Simulation summary

Within r2SCAN+rVV10, GaSe (P-6m2) is found to have an atomic volume of 24.5 Å^3/atom. In the lab, it shows a volume of 24.14 Å³/atom (diffraction).
Within r²SCAN, tetragonal Li2BaGeTe4(100) (I-42m, #121) is found to have a surface energy σ of 0.33 J m⁻².
cubic PtIn6Ge2O9 (Fm-3m, #225) was studied in HSE, where its theoretical E_gap equals 2.55 eV.
zinc-blende CdSe (F-43m, #216) was studied in QSGW, where its theoretical E_gap equals 2.14 eV. Experiment gives CdSe (F-43m) a band gap of 1.7 eV (zincblende, 300 K).
Within r²SCAN, the (10-10) surface of Na3AgS2 (R-3c) is found to have a surface energy σ of 0.45 J m⁻².
Within r²SCAN, monoclinic LaMoN3 (C2/c, #15) is found to have an atomic volume of 16.3 Å^3/atom.
tetragonal MnGaAl2(112) (P4_2/mnm, #136) was studied in r²SCAN (remark: perhaps lowered by a distortion), where its surface energy σ equals 1.36 J m⁻².
triclinic Cu11Ta6O26 (P-1, #2) was studied in r2SCAN+U, where its heat of formation equals -1.86 eV/atom.
tetragonal MgIn2SnN4(110) (I-42m, #121) was studied in r²SCAN, where its surface energy σ equals 1.67 J m⁻².
Within r²SCAN, monoclinic BaSr3Zr4O12 (Pm, #6) is found to have a modulus of rigidity (G) of 87 GPa and a Young's modulus E of 220 GPa.
rhombohedral Tm6RuO12 (R-3, #148) was studied in r²SCAN (remark: 4f moments left out; the magnetic order is undecided), where its maximum atomic magnetic moment μ_max equals 1.11 Bohr magnetons, its saturation magnetic polarisation Js equals 0.10 T, its abs((N_↑ − N_↓)/(N_↑ + N_↓)) at EF equals 100 % and its energy of the lowest non-ferromagnetic order relative to the ferromagnetic state equals 0.0 meV per magnetic atom.
rhombohedral ScInTe3 (R3m, #160) was studied in G0W0 with spin-orbit coupling, where its theoretical E_gap equals 1.28 eV.
Within r²SCAN, rhombohedral Pd6Te (R-3m, #166) is found to have a principal plasma energy ratio ħω_p,mid/ħω_p,max of 1, a solar absorption efficiency of a flat surface of 35 %, a light transmittance τv of a layer of thickness 10 nm under daylight illumination of 27 %, a localized surface plasmon resonance quality factor −ε1/ε2 at 800 nm of 0.41, a R(800 nm) of 66 % and a 800 nm reflectivity contrast between light polarizations of 0 points.
Within r²SCAN, hexagonal Li2Ca3N6 (P6_3/mcm, #193) is found to have a √⟨v_F²⟩ of 3.87 10⁵ m/s, an intraband plasma frequency for a-axis polarisation of 1.40 eV, a plasma energy along the b direction of 1.58 eV and a c-axis plasma energy ħω_p of 4.11 eV.
rhombohedral CaMo6Se8 (R-3, #148) was studied in r2SCAN+rVV10, where its degree of current spin polarization (negative when minority-spin dominated) equals 0.00 %, its √⟨v_F²⟩ equals 1.37 10⁵ m/s, its smallest principal plasma frequency equals 1.09 eV, its ρλ equals 65.5 10⁻¹⁶ Ω m², its resistivity–mean free path product along the most favorable axis equals 60.6 10⁻¹⁶ Ω m² and its (ρλ)_max (worst axis) equals 68.2 10⁻¹⁶ Ω m².
tetragonal Mg2HgCdSe4 (I-42m, #121) was studied in a fit to the RPA's screening (on r2SCAN's bands), where its range-separation parameter of the model dielectric function equals 1.15 Å⁻¹.
Within r2SCAN+rVV10, with independent particles, chalcopyrite LiGaTe2 (I-42d, #122) (gap: own) is found to have a largest principal value of the long-wavelength refractive index n∞ of 2.72 and a single-oscillator energy E0 of 4.2 eV.
Within r2SCAN+rVV10, tetragonal MgAu2 (I4/mmm, #139) is found to have an atomic volume of 17.3 Å^3/atom.
monoclinic BiInS3 (P2_1/m, #11) was studied in r2SCAN+rVV10, where its atomic volume equals 24.8 Å^3/atom.
tetragonal CuCr2O4 (I4_1/amd, #141) (double counting: fixed, kelvin: 600) was studied in r2SCAN+DMFT at 600 K with a fixed double counting, paramagnetic, where its maximum single-axis long-lived local moment of the paramagnetic phase from DMFT equals 2.86 Bohr magnetons.
Within r2SCAN+rVV10, harmonic, orthorhombic La4O4Se3 (Amm2, #38) is found to have a min. cell-doubling phonon freq. (r2SCAN, imaginary as negative) of 25 1/cm, a r2SCAN wavenumber of the highest optical mode at Γ excluding the non-analytical term of 477 1/cm, a min ω_opt(Γ) (r2SCAN, < 0 if imaginary) of 41 1/cm, an average phonon frequency (r2SCAN) of 215 1/cm, a zero-point vibrational energy (ZPVE) from the r2SCAN meta-GGA of 40.0 meV/atom and an upper-to-lower edge frequency ratio of the lowest phonon band gap (r2SCAN, 1 if no gap) of 1.21.
tetragonal Y4Pd3Al16 (P4/mmm, #123) was studied in r²SCAN, where its heat of formation equals -0.60 eV/atom.
orthorhombic BaSrMgP2(130) (Cmc2_1, #36) was studied in r2SCAN+rVV10, where its ionization potential equals 3.37 eV.
Within r²SCAN, the (112) surface of MgCdSe2 (P-4m2) is found to have an ionization potential of 6.28 eV.
Sc3In5O12 (Ia-3d) was studied in r²SCAN, where its electron effective mass for density of states calculations equals 0.32 m_0, its DOS effective mass md* for holes equals 9.05 m_0, its closest approach in energy of the next band to the lowest conduction band in the vicinity of the CBM equals 1.45 eV, its electron effective mass in the lightest direction equals 0.33 m_0, its maximum directional electron effective mass equals 0.33 m_0 and its energy separation between the CBM and the opposite-spin conduction band edge equals 0.00 eV.
Within HSE, tetragonal CdBeTe2 (I-42d, #122) is found to have a theoretical Eg^dir of 2.73 eV.
Within r²SCAN, hexagonal Nb5Ge3C (P6_3/mcm, #193) is found to have a modulus of rigidity (G) of 112 GPa and a Young's modulus E of 283 GPa.
cubic LaPd3S4 (Pm-3n, #223) was studied in r²SCAN, where its heat of formation equals -1.12 eV/atom.
Within linear response in r2SCAN, tetragonal Sc2Rh5ZnB2 (P4/mbm, #127) is found to have a λep of 0.33.
The (110) surface of Sr3Ta2O8 (C2/c) was studied in r²SCAN, where its surface energy σ equals 0.61 J m⁻².
rhombohedral Ba2Ir3O8 (R-3m, #166) was studied in r²SCAN, where its density ρ equals 8.19 g/cm³, its ΔE vs. competing phases equals 78 meV/atom, its energy of cohesion equals 5.25 eV/atom and its electronic DOS g(EF) equals 0.48 per eV per atom.
orthorhombic BaIn2Sb4 (Pnma, #62) was studied in Boltzmann equation in r2SCAN+rVV10, where its r2SCAN BTE coherent share of κ_lat at room temperature equals 11.65 %, its κL,max/κL,min at room temperature (r2SCAN, BTE) equals 2.58, its 300 K lattice thermal conductivity (LTC) in the lowest-κ direction from r2SCAN Boltzmann transport calculations equals 0.62 W/m-K, its r2SCAN Boltzmann-equation mean phonon linewidth relative to frequency at room temperature equals 1.81 % and its BTE-calculated mean phonon thermal conductivity κph at room temperature using the r²SCAN functional equals 1.03 W/m-K. Experiment gives it a thermal conductivity of 1.7 W/(m K) (polycrystal, 298 K, ingot sample, total, approximate).